Computed values

Compound & Symmetry & Case & measured & Method & Remark & Result \\
\hline
monoclinic ordered Cd$_{0.5}$Hg$_{0.5}$Br$_{2}$ & #12 & on the lattice of CdHgCl4 & - & DFT (LDA) & - & calculated smallest direct gap 1.919 eV \\
β-quartz SiO$_{2}$ & - & +3% uniaxial strain along [1-100] & unstrained SiO2 (amorphous): band gap 8.9 eV (approximate) & hybrid DFT (HSE06) & - & calculated band gap 7.3 eV \\
perovskite CaMnO$_{3}$ & #62 & spins ferromagnetic & CaMnO3 (Pnma): formation enthalpy -1238 kJ/mol (powder) & DFT (PBE) & - & formation energy -2.3 eV per atom \\
GeSb2STe3 & - & sheet, +1.5% uniaxial strain in its plane, at right angles to a shortest lattice vector & - & DFT (r2SCAN) & doubtful & electron affinity 4.6 eV \\
SnGeSi2O8 & C2 & +2.4% biaxial strain in the (100) plane, other dimensions held & - & DFT (LDA) & doubtful: it relaxed to a cell whose proportions differ from the given one's by over 8% & hole mass (harmonic mean over directions) 3.010 m_e; energy relative to the unstrained cell 3.068 meV/atom; mean in-plane stress, positive in tension 1.530 GPa \\
TiMo2ReS8 & P3m1 & - & - & DFT (LDA) & doubtful & density of states within about 0.4 eV of the Fermi level 0.315 states/eV per atom \\
δ′-Ti$_{2}$N & #141 & +1% biaxial strain in the (001) plane & unstrained Ti2N (I41/amd): volume 12.58 Å³/atom (diffraction) & GFN1-xTB (tight binding) & - & volume 12 Å³ per atom \\
WC-type VN & #187 & - & VN (Fm-3m): formation enthalpy -217.1 kJ/mol, or -1.125 eV/atom (298.15 K) & DFT (LDA) & doubtful: it includes the strain energy of another functional's geometry & formation energy -1.7 eV per atom \\
Fe3O4 & F-43m & - & Fe3O4 (magnetite, Fd-3m): bulk modulus 186 GPa (single crystal, isothermal, K' = 4, single-crystal XRD) & DFT (r2SCAN) & - & bulk modulus 199 GPa \\
trigonal TiO$_{2}$ & #154 & +1.6% biaxial strain in the (0001) plane & unstrained TiO2 (anatase, I41/amd): electron mass 1 m_e (single crystal) & DFT (PBE) & - & mean electron effective mass 1.19 electron masses \\
cubic WMn$_{2}$Al & #225 & - & - & DFT (r2SCAN) & doubtful & volume 14 Å³ per atom \\
trigonal ordered InTe$_{0.25}$Se$_{0.25}$S$_{0.5}$ & #156 & - & - & r2SCAN+D4 & - & calculated smallest direct gap 0.434 eV \\
Ta2NbV3N6 & P-6 & +3% biaxial strain in the (0001) plane & - & DFT (r2SCAN) & - & energy relative to the unstrained cell 37.84 meV/atom; mean in-plane stress, positive in tension 18.79 GPa \\
tetragonal PdCo$_{2}$MnNi$_{4}$ & #115 & - & - & PET-OMat-S (machine-learned potential) & - & bulk modulus 156 GPa \\
orthorhombic TaSi$_{3}$C$_{3}$Sn & #25 & on the lattice of GeSi3C3Sn & - & DFT (PBE) & - & mean distance to the nearest neighbour 2.013 Å; mean distance from the Ta site to its 4 nearest neighbours 2.694 Å \\
Na2S & P63/mmc & - & Na2S (Fm-3m): volume 23.39 Å³/atom (diffraction) & PET-OMat-S (machine-learned potential) & - & volume 21 Å³ per atom \\
AlN & Fm-3m & - & AlN (P63mc): Poisson's ratio 0.24 (ceramic), transverse speed of sound 6.4 km/s (from the single-crystal elastic constants), Debye temperature 988 K (300 K); AlN (wurtzite, P63mc): longitudinal speed of sound 10127 m/s & rev-vdW-DF2 & - & Poisson's ratio (Hill average) 0.155; longitudinal speed of sound in a polycrystal 11.59 km/s; transverse speed of sound in a polycrystal 7.408 km/s; elastic Debye temperature 1192 K \\
Zn4SSe3 & R3m & - & - & PW91 & - & volume 23 Å³ per atom \\
cubic AcH$_{2}$ & #225 & - & - & SevenNet-l3i5 (machine-learned potential) & - & volume 17 Å³ per atom \\
monoclinic ordered W$_{0.5}$Mo$_{0.5}$SSe & #8 & - & W0.5Mo0.5SSe (alloy, P63/mmc): optical gap 1.74 eV (nanostructure, UV-Vis absorbance) & HSE03 & - & calculated smallest direct gap 1.736 eV \\
rhombohedral Hf$_{2}$Zr$_{2}$C$_{3}$N & #166 & -3.6% biaxial strain in the (0001) plane & - & DFT (PBEsol) & - & density of states within about 0.2 eV of the Fermi level 0.178 states/eV per atom; energy relative to the unstrained cell 58.84 meV/atom; mean in-plane stress, positive in tension -22.22 GPa \\
YGaN2 & P3m1 & - & - & HSEsol & - & calculated band gap 2.0 eV \\
monoclinic Ge$_{5}$Si$_{7}$ & #8 & +0.5% biaxial strain in the (001) plane & - & DFT (PBEsol) & - & mean electron effective mass 0.27 electron masses \\
orthorhombic Hf$_{2}$TiSe$_{6}$ & #71 & - & - & DFT (PBE) & - & formation energy -0.9 eV per atom \\
Al3AsSb2 & P3m1 & -1.5% biaxial strain in the (11-20) plane & - & DFT (PBEsol) & doubtful: it includes the strain energy of another functional's geometry & energy relative to the unstrained cell -2.371 meV/atom \\
As$_{2}$Se$_{3}$ & - & sheet, +1.6% uniaxial strain along a shortest lattice vector, other dimensions held & - & HSE06@PBE & - & ionization potential 5.7 eV \\
tetragonal ordered GeZr$_{0.5}$Ti$_{0.5}$O$_{3}$ & #123 & - & - & DFT (PBEsol) & - & formation energy -2.1 eV per atom \\
orthorhombic Ga$_{3}$Al$_{2}$B$_{3}$N$_{8}$ & #25 & - & - & PBEsol+D3(BJ) & doubtful: it includes the strain energy of another functional's geometry & formation energy -0.5 eV per atom \\
cubic Cd$_{2}$Os$_{2}$O$_{7}$ & #227 & - & - & DFT (r2SCAN) & - & density of states within about 0.4 eV of the Fermi level 0.545 states/eV per atom \\
monoclinic W$_{3}$VSe$_{2}$Te$_{6}$ & #6 & - & - & SCAN & doubtful: it includes the strain energy of another functional's geometry & formation energy -0.2 eV per atom \\
hexagonal ordered W$_{0.75}$Mo$_{0.25}$Se$_{2}$ & #187 & +0.75% uniaxial strain along [1-100] & - & GFN1-xTB (tight binding) & - & calculated band gap 1.1 eV \\
α-Sn & Fd-3m & -1.6% uniaxial strain along [001] & - & GFN1-xTB (tight binding) & - & lowest optical phonon at the zone centre (negative if imaginary) 212.8 cm⁻¹ \\